Computed values

TiO2-II [Pbcn, no. 60], N_O, site fraction 1/16 | DFT (PBE) | net μ_spin per cell: 0.998 Bohr magnetons | largest on-site spin moment: 0.503 Bohr magnetons
tetragonal SnF2 | DFT (PBEsol) | calculated electronic band gap: 3.10 eV
ordered ScIn0.5Ga0.5O3 [R3, no. 146] | DFT (PBEsol) | effective mass of electrons: 0.38 m_0
ordered In0.5Ga0.25Al0.25As0.75P0.25 [Cm, no. 8], (010) slab, film thickness 6.2 Å | DFT (PBEsol) | ionization energy: 5.14 eV
RbAlO2 [Pna2_1, no. 33], (010) slab, film thickness 8.0 Å | HSE06@PBE | calculated direct gap Eg,dir: 4.343 eV
CdSnO3 [C2/m, no. 12] | DFT (PBE) | Debye temperature derived from elastic moduli: 372.5 K
Ta [Im-3m, no. 229], (110) slab, film thickness 4.6 Å | DFT-LDA | vacuum work function: 4.86 eV [experiment: work function = 4.8 eV (bcc, (110) face)]
HfSe2, neutral V_Hf in a sheet, biaxial strain ε∥ = +1%, cell size 36 atoms | DFT (PBEsol) | vertical distance between the top and bottom atoms: 3.148 Å | average outward displacement of the defect's nearest neighbors: -0.006 Å | largest displacement magnitude among host-lattice atoms: 0.093 Å
In2Ga3AlN6 [P1, no. 1], Sn_In (site 1 of 2), site fraction 1/4 | DFT (r2SCAN) | calculated width of the largest electronic gap close to EF: 1.237 eV | calculated highest occupied to lowest unoccupied eigenvalue gap: 0.000 eV
ordered Hf0.5Zr0.5NbO4 [Pm, no. 6] | revPBE | calculated electronic band gap: 0.00 eV
NiZnSn2 [P-3m1, no. 164], (10-10) slab, film thickness 14.4 Å | DFT (PBE) | N(E) within ~0.2 eV of EF: 0.437 states/eV per atom
SnSi5Ge6 [P3m1, no. 156], neutral V_Ge (site 5 of 6), 48-site supercell | DFT-LDA (remark: doubtful: the moment doesn't fit the electron count, so bands are partly filled on this k-mesh) | net μ_spin per cell: 1.526 Bohr magnetons | largest on-site spin moment: 0.134 Bohr magnetons
ordered Ge0.5SiSn0.5C [Cm, no. 8], (010) slab, film thickness 3.4 Å | DFT (r2SCAN) | ionization energy: 5.18 eV
Pt2GeSi [P21/m], (010) surface, 5.5 Å film | DFT (PBE) | vacuum work function: 4.74 eV
FeN [I-4m2], Se substituting for N, under +2.4% of biaxial strain in the (001) plane, 6.25% Se | DFT-LDA | N(E) within ~0.4 eV of EF: 0.651 states/eV per atom
Cs2AgBiBr6 double perovskite | PET-OMAD-S (machine-learned potential) | volume per atom: 35.0 Å^3/atom
Ca3Hg3AsP2 [P-6, no. 174] | revPBE+D3(BJ) (remark: doubtful: it includes the strain energy of another functional's geometry) | mixing enthalpy with respect to P-62m CaHgAs and P-62m CaHgP: 0.835 meV/atom
GaSBr [Pmmn, no. 59] | PBE+D3(BJ) | unit-cell edge length a: 3.550 Å | b-axis lattice constant: 5.041 Å | cell parameter along the c axis: 7.700 Å
ordered Ge0.5Si0.5O2 [P2_1/c, no. 14], (001) slab, film thickness 9.4 Å | DFT (PBEsol) | electron affinity (EA): 4.59 eV
HfPt2SeTe5 [P3m1, no. 156], Bi_Te (site 4 of 5), site fraction 1/20 | PBE+D3(BJ) | unit-cell edge length a: 3.972 Å | cell parameter along the c axis: 16.77 Å | average distance from the impurity site to the 3 nearest atoms: 2.781 Å | volumetric strain based on volume per atom: 0.410 %
Ni2AuBi [Fm-3m, no. 225] | PET-MAD-S 1.6 (machine-learned potential) | volume per atom: 15.8 Å^3/atom
ordered In0.8Al0.2P [I-4, no. 82], (100) slab, film thickness 4.6 Å | PBE+D3(BJ) (remark: doubtful: it includes the strain energy of another functional's geometry) | surface formation energy: 1.11 J/m2
fcc Cu, (110) slab, film thickness 5.1 Å | PET-MAD-S 1.6 (machine-learned potential) | surface formation energy: 1.86 J/m2 [experiment: Cu (Fm-3m): mean surface energy = 1.67 J/m²]
NbMoSi4 [Cmmm, no. 65], (100) slab, film thickness 6.9 Å | DFT (PBE) | vacuum work function: 4.06 eV
1T-PtSSe, nanosheet, 3 layers thick | PBE+D3(BJ) (remark: doubtful) | vacuum work function: 5.59 eV
2H-MoTe2, nanosheet, 2 layers thick | DFT-LDA | effective mass of electrons: 0.53 m_0
SrZn2PSb [P3m1, no. 156] | revPBE | volume per atom: 25.3 Å^3/atom
SbAs [R3m, no. 160], (11-20) slab, film thickness 6.1 Å | DFT-LDA | average nearest-neighbor distance ⟨dNN⟩: 2.578 Å | z_max − z_min of the slab's atomic positions: 3.809 Å | shortest interatomic distance: 2.480 Å
AgS [C2/c], (010) surface, 6.4 Å film | PW91 | N(E) within ~0.2 eV of EF: 1.009 states/eV per atom
Ti2Sn [P6_3/mmc, no. 194], (11-20) slab, film thickness 9.4 Å | DFT (PBEsol) | surface formation energy: 1.54 J/m2
MoAl5 [R-3c], Nb substituting for Mo, 1 in 8 | DFT (r2SCAN) | N(E) within ~0.4 eV of EF: 0.214 states/eV per atom
In3P2As [P3m1, no. 156] | TPSS | calculated width of the largest electronic gap close to EF: 0.293 eV | calculated highest occupied to lowest unoccupied eigenvalue gap: 0.293 eV